Calculations on TiMo2RuN2 (Imm2) with DFT-PBEsol yield an a of 4.173 Å, a lattice constant b of 4.179 Å and a cell length c of 7.938 Å.
With PET-OMAD-S+D3(BJ) (machine-learned potential), we obtain for Se (C2) a maximum zone-centre vibrational frequency of the computational cell of 252.2 cm⁻¹.
With DFT (LDA), we obtain for a neutral As vacancy in SbAs (R3m) (32-atom cell, As-rich) an E<sub>form</sub> of 1.5 eV.
Calculations on Si replacing N in ZnN<sub>4</sub>H<sub>8</sub>Br<sub>2</sub> (C2/m) (1/8 substitution) with BLYP yield a net spin magnetic moment per cell of 1 μ_B and a largest single-site spin moment (m<sub>max</sub>) of 0.211 μ_B.
With LDA (VWN), we obtain for ordered Ba<sub>0.5</sub>Sr<sub>0.5</sub>F<sub>2</sub> (R-3m) (remark: doubtful) a hole conductivity effective mass (directional harmonic mean) of 3.995 m_0.
With DFT (LDA), we obtain for a neutral interstitial Ar atom in Mg<sub>2</sub>Sc (P6<sub>3</sub>/mmc) (calculated in a cell of 24 atoms) a DOS near E<sub>F</sub> (about ±0.4 eV) of 0.966 states/eV per atom.
With PET-MAD-S 1.6+D3(BJ) (machine-learned potential), we obtain for a sheet of ZnGeBr6 (R3) (3 layers) an energy of cleavage of 0.2 J/m^2.
Calculations on TaNbWC<sub>3</sub>(010) surface (Imm2) (6.7 Å thick layer) with DFT-PBE yield a surface energy per unit area of 1.4 J/m^2.
Calculations on Ge substituting for N in GaN (I-4m2) (under -2.4% of biaxial strain in the (001) plane, 1 in 16) with PBE+D3 (remark: doubtful: the moment doesn't fit the electron count, so bands are partly filled on this k-mesh) yield a net spin magnetic moment per cell of 0.821 μ_B and a largest single-site spin moment (m<sub>max</sub>) of 0.348 μ_B.
Calculations on ScCd<sub>3</sub> (P6<sub>3</sub>/mmc) with DFT-r2SCAN yield a DOS near E<sub>F</sub> (about ±0.2 eV) of 0.554 states/eV per atom.
With PBEsol+D3, we obtain for the (10-10) surface of Ga3Al3As2PSb3 (P31m) (12.5 Å film) an E<sub>vac</sub> − E<sub>VBM</sub> of 4.8 eV.
Calculations on double perovskite Ba<sub>2</sub>LiReO<sub>6</sub> with DFT-r2SCAN (remark: doubtful) yield a hole conductivity effective mass (directional harmonic mean) of 2.233 m_0.
Calculations on S replacing P (next to 3 Al and 1 In) in CuPt-ordered In<sub>0.5</sub>Al<sub>0.5</sub>P (R3m) (1/14 substitution) with MACE-MPA-0 (machine-learned potential) yield a substitutional energy of -0.4 eV.
With DFT-PBE, we obtain for Al substituting for Si (12-fold site) in TiSi2 (C2/c) (1 in 20) (remark: doubtful: it includes the strain energy of another functional's geometry) a substitutional energy of 0.1 eV.
With DFT-PBEsol, we obtain for Al replacing As (next to 3 Nb and 2 Ta) in TaNb<sub>2</sub>MoAs<sub>8</sub> (Cm) (6.25% Al doping) an a of 13.60 Å, a lattice constant b of 3.324 Å, a cell length c of 9.336 Å, an average distance from the dopant site to its 5 nearest neighbors of 2.800 Å and a change in average atomic volume of 0.094 %.
With DFT-PBEsol, we obtain for a neutral Bi-on-As antisite in BiInAsSb (R3m) (calculated in a cell of 28 atoms) a DOS near E<sub>F</sub> (about ±0.4 eV) of 0.539 states/eV per atom.
In experiments on GeBi2Te4 (R-3m), the formation enthalpy is -114 kJ/mol. Calculations on GeBi<sub>2</sub>Te<sub>4</sub> (R3m) with AM05 (remark: doubtful: it includes the strain energy of another functional's geometry) yield a formation energy from the elements of -0.1 eV atom⁻¹.
With DFT-PBEsol, we obtain for Au replacing Ag in Lu<sub>2</sub>AgTl (Fm-3m) (25% Au doping) an a of 7.177 Å, an average distance from the dopant site to its 8 nearest neighbors of 3.088 Å and a change in average atomic volume of -0.284 %.
With DFT-PBE, we obtain for a 2D slab of 1T-TiSe<sub>2</sub> (layer number N = 1) an E<sub>vac</sub> − E<sub>F</sub> of 5.4 eV.
With HSEsol, we obtain for a neutral Fe vacancy in a sheet of FePS3 (30-atom cell) an E<sub>vac</sub> − E<sub>VBM</sub> of 6.3 eV.
When Si3N4 (P63/m) is measured, the volume is 10.40 Å³/atom (295 K, diffraction). With MACE-MPA-0 (machine-learned potential), we obtain for beta-Si<sub>3</sub>N<sub>4</sub> a volume of 11 Å^3/atom.
With DFT-PBEsol, we obtain for LuYNi<sub>2</sub>In (Amm2) an a of 3.582 Å, a lattice constant b of 3.824 Å, a cell length c of 13.97 Å, a D<sub>calc</sub> of 8.610 g/cm3, a mean NN distance of 2.599 Å and a smallest interatomic separation of 2.388 Å.
With HSE06@PBE, we obtain for a slab cut parallel to the (010) plane of Cd<sub>2</sub>SnO<sub>4</sub> (about 10 Å thick, with zinc in place of the outermost cadmium) an electron affinity χ of 5.6 eV.
With RPBE, we obtain for a neutral missing Ga atom in Sc<sub>2</sub>GaN<sub>3</sub> (P-3m1) (calculated in a cell of 24 atoms) (remark: doubtful) a net spin magnetic moment per cell of 0.162 μ_B and a largest single-site spin moment (m<sub>max</sub>) of 0.024 μ_B.